Calculated properties

Compound	Symmetry	Case	Functional	Remark	Volume [Å³ per atom]	measured
HgZn<sub>3</sub>S<sub>4</sub>	P-43m, #215	-	DFT (PBEsol)	-	20.6	-
CdPbTeO6	P312	-	BEEF-vdW	-	14.3	-
Zr<sub>2</sub>S<sub>2</sub>SeTe	Cm, #8	-	rVV10	doubtful: it relaxed to a cell whose proportions differ from the given one's by over 8%	25.9	-
Al<sub>3</sub>AgY<sub>3</sub>Ge<sub>2</sub>	P-62m, #189	-	DFT (PBEsol)	-	19.9	-
FeVF<sub>6</sub>	R-3, #148	+1% isotropic strain within the (0001) plane	r2SCAN meta-GGA	-	12.8	-
Cd8S7Se	P3m1	-	DFT (PBEsol)	-	25.1	-
AgCuV2O4	P-6m2	-	PET-OMat-S (machine-learned potential)	doubtful: it relaxed to a cell whose proportions differ from the given one's by over 8%	12.4	-
Ni<sub>3</sub>IrLu<sub>2</sub>	R-3m, #166	-	DFT (PBEsol)	-	14.8	-
WTa<sub>2</sub>SiC<sub>4</sub>	P3m1, #156	-	HSE06 hybrid DFT	-	12.7	-
MgTe	P4<sub>2</sub>/mnm, #136	at a pressure of 2 GPa	r2SCAN meta-GGA	-	33.2	MgTe (P63mc) at ambient pressure: volume 32.42 Å³/atom (diffraction)
CGeSi<sub>6</sub>	R3m, #160	-	AM05	-	17.7	-
BiSbSeTe2	P2/m	-	r²SCAN+D3(BJ)	-	32.0	-
Al<sub>2</sub>Na<sub>6</sub>AsP<sub>3</sub>	Cm, #8	-	r2SCAN meta-GGA	-	22.7	-
NbS<sub>2</sub>	R-3m, #166	-1.5% isotropic strain within the (0001) plane	HSE06+D3(BJ)	-	17.9	-
Sr<sub>2</sub>CN<sub>2</sub>F<sub>2</sub>	P-3m1, #164	uniaxially strained by -0.5% along [1-100]	HSE06 hybrid DFT	-	16.9	-
Pb3SnO6	R-3	+2% uniaxial strain along [11-20]	r2SCAN meta-GGA	-	14.5	-